Crystal; Symmetry; System; Method; Remark; Volume [Å³ per atom]; experiment
tetragonal NiPd2Fe; No. 123; (001) in-plane biaxial strain of +1%; DFT-r2SCAN; -; 13.4; -
monoclinic C8H12; No. 15; -; r²SCAN+D3(BJ); -; 8.0; volume 8.51 Å³/atom (103 K, diffraction)
tetragonal Li3MgRe2Pd18; No. 107; -; DFT-r2SCAN; -; 14.6; -
orthorhombic MnAu5; No. 65; -; DFT-PBEsol; -; 16.6; -
tetragonal Ti2Mn2Ir2AlGe; No. 115; -; PET-OMat-S (machine-learned potential); -; 13.6; -
tetragonal Sc5HfAu4; No. 123; -; DFT-HSE06; -; 20.4; -
monoclinic SnGe2SeTe2; No. 8; uniaxial strain ∥ [010]: +0.75%; PET-OMAD-S (machine-learned potential); -; 26.3; -
trigonal Co3AgCu4In4; No. 156; -; DFT-PBEsol; -; 14.5; -
rhombohedral CaAgTeCl; No. 166; -; r²SCAN+D3(BJ); -; 26.1; -
triclinic Ba2MnN3; No. 2; -; PET-OMat-S (machine-learned potential); -; 18.3; -
tetragonal Pd6SbTe2; No. 107; (001) in-plane biaxial strain of -0.5%; DFT-HSE06; -; 19.0; -
tetragonal NaLi2MoO4; No. 121; -; DFT-PBEsol; -; 11.6; -
orthorhombic SrCaTi4O8; No. 38; -; MACE-MPA-0 (machine-learned potential); -; 11.3; -
orthorhombic UPt; No. 63; (001) in-plane biaxial strain of +3.6%; DFT-PBEsol; doubtful: a label or description may not fit the structure that was computed; 20.5; unstrained UPt (Cmcm): volume 21.93 Å³/atom (diffraction)
cubic WMnFeGa; No. 216; -; WC; -; 12.4; -
Sc2Cu6Ge; C2/m; -; DFT-PBEsol; -; 14.2; -
Sn2Cd3Se2Te3; C2/m; -; PET-OMAD-S (machine-learned potential); -; 26.6; -
monoclinic SrCaO4; No. 5; -; MACE-MPA-0 (machine-learned potential); -; 14.3; -
triclinic CsGeTaS5; No. 2; -; DFT-PBEsol; -; 26.0; -
tetragonal Sr4PBiO; No. 107; -; revTPSS; -; 29.6; -
In2CrTeO8; Cmmm; -; PET-OMat-S (machine-learned potential); -; 12.2; -
rhombohedral MgAuCl3; No. 148; -; DFT-r2SCAN; doubtful: it relaxed to a cell whose proportions differ from the given one's by over 8%; 22.5; -
rhombohedral Sc2Rh4ZnPb; No. 166; -; DFT-PBEsol; -; 15.6; -
FePd3Pt5; Imm2; spins alternating (110) planes; DFT-PBEsol; -; 14.5; -